{"compound": "AlInPAs", "space_group": "Pmm2, orthorhombic", "method": "DFT-HSE06", "calculated smallest direct gap [eV]": 1.640}
{"compound": "SiO₂", "space_group": "R32, rhombohedral", "system": "under an applied pressure of 5 GPa", "measured": "SiO2 (P42/mnm) at ambient pressure: optical gap = 8.75 eV (single crystal, 290 K, optical absorption threshold)", "method": "DFT-HSE06", "calculated smallest direct gap [eV]": 7.522}
{"compound": "CsCl3", "space_group": "R-3m", "method": "DFT-r2SCAN", "calculated smallest direct gap [eV]": 3.155}
{"compound": "MoV₂O₈", "space_group": "Cmm2, orthorhombic", "system": "uniaxial [001] strain of -2%", "method": "CAM-B3LYP", "calculated smallest direct gap [eV]": 5.576}